{"formula": "lithium magnesium cobalt hydride LiMgCo2H6", "sg": "No. 123", "xc": "r2SCAN meta-GGA", "formation energy per atom [eV atom⁻¹]": -0.2}
{"formula": "In3SbSeS2", "sg": "P3m1", "xc": "HSE06 hybrid DFT", "theoretical smallest direct band-gap energy Eg,dir [eV]": 0.21}
{"formula": "Ca-Cu-Sn compound Ca6Cu2Sn7", "sg": "No. 12", "xc": "r2SCAN meta-GGA", "volume [Å^3/atom]": 27, "experiment": "volume = 26.78 Å³/atom (293 K, diffraction)"}
{"formula": "Ni-Cu-Zn compound NiCu2Zn", "sg": "No. 123", "xc": "r2SCAN meta-GGA", "magnetic moment per atom [μB/atom]": 0.0}
{"formula": "manganese nickel phosphide Mn3NiP4", "sg": "No. 6", "xc": "DFT (PBE)", "density [g/cm^3]": 6.21, "energy above the convex hull of competing phases [meV per atom]": -13, "energy of cohesion [eV atom⁻¹]": 4.40, "Fermi-level density of states [per eV per atom]": 0.25}
{"formula": "Ta3As2O10F", "sg": "C2", "xc": "HSE06 hybrid DFT", "theoretical VBM–CBM gap [eV]": 4.4}
{"formula": "francium lead fluoride Fr5Pb2F9", "sg": "No. 139", "xc": "r2SCAN meta-GGA", "volume [Å^3/atom]": 26}
{"formula": "manganese titanium oxide MnTiO4", "sg": "No. 65", "xc": "r²SCAN+U", "maximum local magnetic moment [μB]": 2.61, "magnetization [T]": 0.00, "energy by which FM order is favored over the best competing order [meV per magnetic atom]": -6}
{"formula": "C14 VBe2", "sg": "P63/mmc", "xc": "DFT (PBE)", "density [g/cm^3]": 3.94, "energy above the convex hull of competing phases [meV per atom]": -52, "energy of cohesion [eV atom⁻¹]": 4.50, "Fermi-level density of states [per eV per atom]": 0.58, "experiment": "density = 3.8 g/cm³ (specific gravity)"}
{"formula": "lanthanum neodymium iron oxide LaNdFe2O6", "sg": "No. 26", "xc": "r²SCAN+U", "remark": "4f moments left out", "magnetic moment per atom [μB/atom]": 0.0}
{"formula": "Sc-Mg-Tl compound ScMgTl", "sg": "No. 65", "case": "(131) face", "xc": "r2SCAN meta-GGA", "workfunction [eV]": 3.9}
{"formula": "GaCsS2-mC16", "xc": "r²SCAN+rVV10", "density [g/cm^3]": 3.67, "energy above the convex hull of competing phases [meV per atom]": 26, "energy of cohesion [eV atom⁻¹]": 3.75}
{"formula": "KTaS3", "sg": "P21", "xc": "HSE06 hybrid DFT", "theoretical VBM–CBM gap [eV]": 0.9}
{"formula": "Cs2BiF6", "sg": "Fm-3m", "xc": "r2SCAN meta-GGA", "incompressibility [GPa]": 13}
{"formula": "mercury cadmium oxide HgCdO2", "sg": "No. 12", "xc": "r2SCAN meta-GGA", "volume [Å^3/atom]": 16, "experiment": "volume = 15.04 Å³/atom (diffraction)"}
{"formula": "Au-Hg compound Au3Hg", "sg": "No. 166", "xc": "r2SCAN meta-GGA", "volume [Å^3/atom]": 19}